DFT results

When MoCrBi₄ (space group C2) is calculated with DFT (LDA) (remark: doubtful: the run may have ended in a false, metastable or unconverged electronic or spin state), the magnetic moment is 0.00 μB per atom. We ran DFT-PBE on NiMnSb (space group I4̄m2) (remark: not the ground state) and found that its magnetic moment is 0.00 μB per atom. As measured, NiMnSb (half-Heusler, MgAgAs-type C1b, F-43m) has a saturation moment per atom of 1.317 μB (single crystal, 2 K, SQUID-VSM magnetometry). When cupric chloride (CuCl₂) (space group Pnnm) is calculated with DFT (LDA), the magnetic moment is 0.16 μB per atom. We ran DFT-PBEsol on MnFeIn₄O₈ (space group F4̄3m) (+2% (001) biaxial strain) (remark: not the ground state) and found that its magnetic moment is 0.65 μB per atom.